Simulation summary

Ti (space group Im-3m)
functional: GGA-PBE
volume: 17.2 Å³ per atom
measured: volume = 17.68 Å³/atom (298 K, diffraction)

YSc2InN4 (space group R-3m), +2% biaxial strain in the (10-10) plane
functional: PET-OMAD-S+D3(BJ) (machine-learned potential)
volume: 12.3 Å³ per atom

GeZr2O6 (space group Immm), at p = 4 GPa
functional: PET-MAD-S 1.6 (machine-learned potential)
volume: 10.2 Å³ per atom

niccolite (NiAs)
functional: vdW-DF2
volume: 16.2 Å³ per atom
measured: volume = 14.07 Å³/atom (diffraction)

SnCuO2 (space group P4mm)
functional: r2SCAN+D3(BJ)
volume: 15.8 Å³ per atom

Hg2Mg5S6Te (space group R3m)
functional: GGA-PBEsol
volume: 24.7 Å³ per atom

AlWMo2 (space group P2/m)
functional: EAM (force field)
volume: 16.4 Å³ per atom

FeB (space group Pnma), -3% [100] uniaxial strain
functional: GGA-PBEsol
volume: 7.7 Å³ per atom
measured: unstrained FeB (Pnma): volume = 8.23 Å³/atom (300 K, diffraction)

Ag2Cu3NiSn2 (space group Pm)
functional: GGA-PBE
volume: 15.9 Å³ per atom

zinc-blende GaSb (space group F-43m)
functional: LAK
volume: 30.6 Å³ per atom

W2CrO9 (space group Cmmm)
functional: GGA-PBE
volume: 14.6 Å³ per atom

Au2Ni3Sb2 (space group Cm)
functional: DFT-LDA
volume: 15.9 Å³ per atom

AuBiZr2O6 (space group P4/mmm), at p = 1.5 GPa
functional: SevenNet-0 (machine-learned potential)
volume: 14.1 Å³ per atom

w-BN
functional: PET-OMAD-S (machine-learned potential)
volume: 5.9 Å³ per atom
measured: BN (F-43m): volume = 5.91 Å³/atom (diffraction)

ordered Al0.125Sc0.125Ga0.75N (space group C2/m)
functional: r2SCAN meta-GGA
volume: 9.5 Å³ per atom

ZnSnO2 (space group P4mm)
functional: PBE+D3(BJ)
volume: 16.8 Å³ per atom

SrAl2ZrO6 (space group P4/mmm)
functional: GGA-PBEsol
volume: 10.0 Å³ per atom

ordered SnS1.75Se0.25 (space group R3m), biaxially strained by +1.2% in the (0001) plane
functional: GGA-PBEsol
volume: 24.0 Å³ per atom

MnIr3 (space group Cmcm), +2% biaxial strain in the (001) plane
functional: PET-OMat-S (machine-learned potential)
volume: 14.2 Å³ per atom

Ga6AlN7 (space group C2/m)
functional: SevenNet-l3i5 (machine-learned potential)
volume: 9.6 Å³ per atom

glaserite-type K1.5Na0.5CrO4, biaxially strained by -1% in the (10-10) plane
functional: GGA-PBEsol
volume: 15.5 Å³ per atom
measured: unstrained K1.5Na0.5CrO4 (P-3m1): volume = 15.97 Å³/atom (diffraction)

YGdCuO4 (space group Cmcm)
functional: MACE-MPA-0 (machine-learned potential)
volume: 12.9 Å³ per atom

LuFeCrO4 (space group R3m), +3.6% [0001] uniaxial strain
functional: CHGNet 0.3.0 (machine-learned potential)
volume: 12.9 Å³ per atom

ordered In0.5Al0.5P0.5As0.5 (space group Pmm2)
functional: PET-MAD-S 1.6 (machine-learned potential)
volume: 24.2 Å³ per atom